compound & space group & functional & remark & E$_{form}$ [eV per atom] & experiment \\
\hline
orthorhombic TaTiHf$_{4}$ & Amm2 & r2SCAN meta-GGA & - & 0.18 & - \\
AgCu5 & P-62m & BLYP & - & 0.07 & - \\
YBiS & P4/nmm & WC & doubtful: it includes the strain energy of another functional's geometry & -1.32 & - \\
tetragonal Al$_{4}$In$_{3}$LiCa$_{2}$ & P$\bar{4}$m2 & MACE-MPA-0 (machine-learned potential) & - & -0.18 & - \\
hexagonal SnAu & P6/mmm & vdW-DF-cx & doubtful: it includes the strain energy of another functional's geometry & 0.03 & SnAu (P63/mmc): formation enthalpy = -0.158 eV per atom (at 273 K, by metal solution calorimetry) \\
monoclinic SnIn$_{2}$GeSe$_{4}$ & P2/m & DFT (PBEsol) & - & -0.36 & - \\
orthorhombic Pt$_{7}$Fe$_{2}$ & Fmmm & PET-OMat-S (machine-learned potential) & - & -0.20 & - \\
trigonal HfWSSe$_{2}$Te & P3m1 & r2SCAN+rVV10 & - & -0.88 & - \\
hexagonal TlBr$_{2}$I & P6$_{3}$/mmc & r2SCAN meta-GGA & - & -0.65 & - \\
Ti3V3MoCo & R-3 & HSE06 hybrid DFT & - & 0.07 & - \\
trigonal BiCdCsBr$_{6}$ & P$\bar{3}$1c & PET-MAD-S 1.6 (machine-learned potential) & - & -1.33 & - \\
monoclinic WCaBa$_{2}$O$_{6}$ & C2/m & DFT (PBEsol) & - & -2.93 & - \\
V3Cr2C2N3 & R3m & DFT (PBEsol) & - & -0.66 & - \\
triclinic NbBiBa$_{2}$O$_{6}$ & P$\bar{1}$ & r2SCAN meta-GGA & doubtful: it includes the strain energy of another functional's geometry & -2.74 & - \\
CoNiIn6 & P4/mmm & r2SCAN meta-GGA & doubtful & 0.07 & - \\
rhombohedral Zn$_{2}$HgMgTe$_{4}$ & R3m & HSE06 hybrid DFT & - & -0.62 & - \\
tetragonal InNa$_{2}$BS$_{4}$ & I$\bar{4}$ & HSE06 hybrid DFT & - & -0.86 & - \\
orthorhombic Sn$_{4}$Mo$_{3}$ReW$_{4}$ & Amm2 & DFT (PBEsol) & - & 0.02 & - \\
MnRh5Co2 & I4/mmm & MACE-MPA-0 (machine-learned potential) & - & -0.03 & - \\
cubic InCr$_{6}$P & Pm$\bar{3}$ & SevenNet-l3i5 (machine-learned potential) & - & -0.08 & - \\
monoclinic Al$_{6}$GaNP$_{6}$ & Cm & MACE-MPA-0 (machine-learned potential) & - & -0.63 & - \\
hexagonal GaCuLa & P6$_{3}$/mmc & DFT-LDA & - & -0.40 & - \\
hexagonal TiBaAs$_{2}$ & P6$_{3}$/mmc & DFT-LDA & doubtful: it includes the strain energy of another functional's geometry & -1.00 & - \\
BiFeO3 & R3m & rSCAN & doubtful: it includes the strain energy of another functional's geometry & -1.44 & - \\